Computed values

Within PBEsol, WCu2Pt [P4/mmm] is found to have a DOS within ~0.2 eV of EF of 1.190 states/eV per atom, a Fermi velocity averaged over the Fermi surface of 2.794 10⁵ m/s, a Voigt–Reuss–Hill shear modulus of 35.83 GPa, a modulus of elasticity (Hill average) of 102.1 GPa, a C11 of 308.3 GPa and a C12 of 243.1 GPa.
Within r2SCAN, NiAs-type PtSn [P6_3/mmc] is found to have a DOS within ~0.2 eV of EF of 0.348 states/eV per atom, a Fermi velocity averaged over the Fermi surface of 10.19 10⁵ m/s, an orientationally averaged unscreened plasma frequency of 7.452 eV, an in-plane Drude plasma frequency of 8.120 eV, a Drude plasma energy ħω_p along the c axis of 5.895 eV and a direction-averaged ρλ of 10.16 10⁻¹⁶ Ω m².
LiRhAl2 [Fm-3m] was studied in rSCAN, where its DOS within ~0.2 eV of EF equals 0.350 states/eV per atom and its Fermi velocity averaged over the Fermi surface equals 8.518 10⁵ m/s.
Within PW91, CuAl [P3m1] is found to have a DOS within ~0.2 eV of EF of 0.290 states/eV per atom and a Fermi velocity averaged over the Fermi surface of 7.964 10⁵ m/s.
Within PBEsol, hcp Mg (at 4 gigapascals) is found to have a DOS within ~0.2 eV of EF of 0.383 states/eV per atom, a Fermi velocity averaged over the Fermi surface of 9.763 10⁵ m/s, an orientationally averaged unscreened plasma frequency of 7.666 eV, an in-plane Drude plasma frequency of 7.515 eV, a Drude plasma energy ħω_p along the c axis of 7.960 eV and a direction-averaged ρλ of 9.520 10⁻¹⁶ Ω m².
Within PBE, rock-salt CdO (uniaxially strained by +2.4% along [111], zero transverse strain) is found to have a DOS within ~0.2 eV of EF of 0.043 states/eV per atom.
KSnP [P6_3/mmc] was studied in PBEsol+D3, where its DOS within ~0.2 eV of EF equals 0.536 states/eV per atom.
Within r2SCAN, RhCu [P3m1] (at the lattice parameters of AlCu) is found to have a DOS within ~0.2 eV of EF of 1.136 states/eV per atom, a Fermi velocity averaged over the Fermi surface of 3.118 10⁵ m/s, an orientationally averaged unscreened plasma frequency of 5.683 eV, an in-plane Drude plasma frequency of 6.064 eV, a Drude plasma energy ħω_p along the c axis of 4.834 eV and a direction-averaged ρλ of 7.177 10⁻¹⁶ Ω m².
Within r2SCAN, face-centered cubic Ir ([001] axis strained uniaxially by +3.6%) is found to have a DOS within ~0.2 eV of EF of 0.909 states/eV per atom, a Fermi velocity averaged over the Fermi surface of 7.990 10⁵ m/s, an orientationally averaged unscreened plasma frequency of 10.56 eV, an in-plane Drude plasma frequency of 10.47 eV, a Drude plasma energy ħω_p along the c axis of 10.74 eV and a direction-averaged ρλ of 3.782 10⁻¹⁶ Ω m². As measured, Ir (Fm-3m) has a product of resistivity and mean free path of 3.8 10⁻¹⁶ Ω m² (film, 295 K, by Fuchs' model, Fuchs-Sondheimer fit of resistivity against thickness).
Within r2SCAN, body-centered cubic K is found to have a DOS within ~0.2 eV of EF of 0.703 states/eV per atom, a Fermi velocity averaged over the Fermi surface of 8.987 10⁵ m/s, an orientationally averaged unscreened plasma frequency of 4.250 eV and a direction-averaged ρλ of 22.84 10⁻¹⁶ Ω m². Experimentally, it has a plasma energy of 3.84 eV (300 K, extrapolated from infrared, Drude fit from infrared).
TaAs2 [I4/mmm] was studied in PBEsol, where its DOS within ~0.2 eV of EF equals 0.439 states/eV per atom, its Fermi velocity averaged over the Fermi surface equals 9.001 10⁵ m/s, its Voigt–Reuss–Hill shear modulus equals 92.04 GPa, its modulus of elasticity (Hill average) equals 231.5 GPa, its C11 equals 273.0 GPa and its C12 equals 121.2 GPa.
Na [Im-3m] was studied in PBE, where its DOS within ~0.2 eV of EF equals 0.465 states/eV per atom, its Fermi velocity averaged over the Fermi surface equals 10.49 10⁵ m/s, its orientationally averaged unscreened plasma frequency equals 6.037 eV and its direction-averaged ρλ equals 13.98 10⁻¹⁶ Ω m². Experimentally, it has a plasma energy of 5.7 eV (by fitting optical data).
rutile-type RuO2 was studied in PBE, where its DOS within ~0.2 eV of EF equals 0.589 states/eV per atom.
Pd2BC2 [I4/mmm] was studied in vdW-DF-C09, where its DOS within ~0.2 eV of EF equals 0.414 states/eV per atom.
TiTaB2 [P4/mmm] was studied in PBEsol, where its DOS within ~0.2 eV of EF equals 0.335 states/eV per atom, its Fermi velocity averaged over the Fermi surface equals 7.054 10⁵ m/s, its Voigt–Reuss–Hill shear modulus equals 136.6 GPa, its modulus of elasticity (Hill average) equals 341.2 GPa, its C11 equals 398.1 GPa and its C12 equals 205.4 GPa.
Within PBEsol, tetragonal Pt2Si ([100] axis strained uniaxially by +1.5%) is found to have a DOS within ~0.2 eV of EF of 0.259 states/eV per atom, a Fermi velocity averaged over the Fermi surface of 10.09 10⁵ m/s, an orientationally averaged unscreened plasma frequency of 7.177 eV, a direction-averaged ρλ of 10.81 10⁻¹⁶ Ω m², a total energy per atom referenced to zero strain of 1.904 meV atom⁻¹ and a uniaxial tensile stress (negative in compression) of 2.531 GPa.
AlB2-type VB2 (at 10 gigapascals) was studied in r2SCAN, where its DOS within ~0.2 eV of EF equals 0.363 states/eV per atom, its Fermi velocity averaged over the Fermi surface equals 5.309 10⁵ m/s, its orientationally averaged unscreened plasma frequency equals 6.342 eV, its in-plane Drude plasma frequency equals 5.984 eV, its Drude plasma energy ħω_p along the c axis equals 7.003 eV and its direction-averaged ρλ equals 7.095 10⁻¹⁶ Ω m².
β-Sn [I4_1/amd] was studied in PBEsol, where its DOS within ~0.2 eV of EF equals 0.468 states/eV per atom, its Fermi velocity averaged over the Fermi surface equals 12.92 10⁵ m/s, its orientationally averaged unscreened plasma frequency equals 9.213 eV, its in-plane Drude plasma frequency equals 9.514 eV, its Drude plasma energy ħω_p along the c axis equals 8.580 eV and its direction-averaged ρλ equals 8.139 10⁻¹⁶ Ω m².
gamma TiAl (ε_biax = +3% in the (001) plane, all other strains zero) was studied in r2SCAN, where its DOS within ~0.2 eV of EF equals 0.836 states/eV per atom, its Fermi velocity averaged over the Fermi surface equals 3.955 10⁵ m/s, its orientationally averaged unscreened plasma frequency equals 4.809 eV, its in-plane Drude plasma frequency equals 4.998 eV, its Drude plasma energy ħω_p along the c axis equals 4.406 eV and its direction-averaged ρλ equals 9.410 10⁻¹⁶ Ω m².
Within PBE, rock-salt LuS [Fm-3m] (+1.5% biaxial strain in the (001) plane, other dimensions held) is found to have a DOS within ~0.2 eV of EF of 0.445 states/eV per atom, a Fermi velocity averaged over the Fermi surface of 8.683 10⁵ m/s, a total energy per atom referenced to zero strain of 6.705 meV atom⁻¹ and a direction-averaged in-plane stress σip (positive for tension) of 3.735 GPa.
Pt3Zn [Pm-3m] (at the lattice parameters of Pt3Sn) was studied in PW91, where its DOS within ~0.2 eV of EF equals 0.992 states/eV per atom and its Fermi velocity averaged over the Fermi surface equals 3.982 10⁵ m/s.
LuRu [Pm-3m] was studied in PBEsol, where its DOS within ~0.2 eV of EF equals 1.077 states/eV per atom, its Fermi velocity averaged over the Fermi surface equals 4.767 10⁵ m/s, its Voigt–Reuss–Hill shear modulus equals 59.31 GPa, its modulus of elasticity (Hill average) equals 156.0 GPa, its C11 equals 237.0 GPa and its C12 equals 92.33 GPa.
Within PBEsol, Pb2ZnSe2Te [I4/mmm] is found to have a DOS within ~0.2 eV of EF of 0.107 states/eV per atom, a Voigt–Reuss–Hill shear modulus of 20.25 GPa, a modulus of elasticity (Hill average) of 53.74 GPa, a C11 of 84.11 GPa, a C12 of 45.96 GPa and a C13 of 22.41 GPa.
Within PBEsol, CaF2-type PtAl2 is found to have a DOS within ~0.2 eV of EF of 0.392 states/eV per atom, a Fermi velocity averaged over the Fermi surface of 9.924 10⁵ m/s, an orientationally averaged unscreened plasma frequency of 7.975 eV and a direction-averaged ρλ of 8.211 10⁻¹⁶ Ω m².